{"compound": "rhombohedral osmium monosilicide (OsSi)", "space_group": "R3", "system": "neutral vacancy on the Si sublattice (4-fold site), 32-atom supercell at +1% (111) epitaxial strain", "method": "DFT (PBEsol)", "remark": "doubtful", "total spin moment per cell [Bohr magnetons]": 0.436, "largest atomic spin magnetic moment [Bohr magnetons]": 0.105}
{"compound": "beta-disodium disulfide", "system": "neutral vacancy on the S sublattice, S-rich limit, 32-atom supercell", "method": "r2SCAN meta-GGA", "E_f [eV]": 0.90}
{"compound": "3R-MoSe2", "space_group": "R3m", "system": "sheet, 2 layers", "method": "r²SCAN+rVV10", "ionisation energy [eV]": 5.33}
{"compound": "trigonal Ge2SbAuTe5", "space_group": "P3m1", "method": "DFT (PBE)", "E_form [eV atom⁻¹]": -0.04}
{"compound": "trigonal Ga4Se3S", "space_group": "P3m1", "method": "PBE+D3(BJ)", "a-axis length [Å]": 3.740, "cell parameter along the c axis [Å]": 15.74}
{"compound": "tetragonal iridium dioxide (IrO2)", "space_group": "P42/mnm", "system": "neutral vacancy on the O sublattice, O-rich limit, 24-atom supercell", "method": "MACE-MPA-0 (machine-learned potential)", "E_f [eV]": 3.86}
{"compound": "monoclinic Al2Ga2SbAs3", "space_group": "C2", "system": "Si substitutional on Al (next to 4 As), 1 out of 12", "method": "MACE-MPA-0 (machine-learned potential)", "substitution energy [eV]": 1.34}
{"compound": "rhombohedral Ga3ScO6", "space_group": "R-3", "method": "DFT (PBEsol)", "B0 [GPa]": 172}
{"compound": "tetragonal AlGa2PAs2(100) slab", "space_group": "I-4m2", "system": "5.9-Å-thick slab", "method": "PET-OMAD-S (machine-learned potential)", "surface energy σ [J/m²]": 0.79}
{"compound": "monoclinic manganese(II) pyrovanadate (Mn2V2O7)", "space_group": "C2/m", "system": "F substitutional on O (4-fold site), 1 out of 21", "method": "PBE0", "theoretical largest Eg near the Fermi energy [eV]": 1.268, "theoretical gap between the highest occupied and lowest unoccupied levels [eV]": 1.268, "total spin moment per cell [Bohr magnetons]": 31, "largest atomic spin magnetic moment [Bohr magnetons]": 3.997, "observed": "undoped Mn2V2O7 (beta, monoclinic thortveitite-like, C2/m): band gap 1.75 eV (powder, UV-vis diffuse reflectance)"}
{"compound": "orthorhombic tungsten diphosphide (WP2)", "space_group": "Cmc21", "system": "(010) facet, 11.1-Å-thick slab", "method": "DFT (PBEsol)", "electronic density of states near the Fermi level (within about 0.2 eV) [states/eV per atom]": 0.380}
{"compound": "rhombohedral GST-124 (GeSb2Te4)", "space_group": "R3m", "method": "MACE-MPA-0 (machine-learned potential)", "remark": "doubtful: it includes the strain energy of another functional's geometry", "E_form [eV atom⁻¹]": -0.14, "observed": "GeSb2Te4 (layered tetradymite-like, R-3m): formation enthalpy -79.14 kJ/mol (298 K, silver-saturated, extrapolated from 455-505 K, EMF of galvanic cells)"}
{"compound": "Be5ZnO6", "space_group": "Cm", "system": "neutral Be vacancy (site 5 of 5), 36-atom cell", "method": "PBEsol+D3", "total spin moment per cell [Bohr magnetons]": 2, "largest atomic spin magnetic moment [Bohr magnetons]": 0.318}
{"compound": "InAlAsSb", "space_group": "R3m", "system": "(11-20) surface, 4.3 Å film", "method": "SevenNet-0 (machine-learned potential)", "surface energy σ [J/m²]": 0.28}
{"compound": "trigonal SnHfSSe3", "space_group": "P3m1", "system": "neutral Sn antisite on the Se site (site 2 of 3), 24-atom simulation cell, with respect to the elemental phases", "method": "SevenNet-0+D3(BJ) (machine-learned potential)", "E_f [eV]": 1.86}
{"compound": "tetragonal ZrHf2CN2", "space_group": "I4/mmm", "method": "DFT (PBE)", "mean atomic volume [Å3/atom]": 12.2}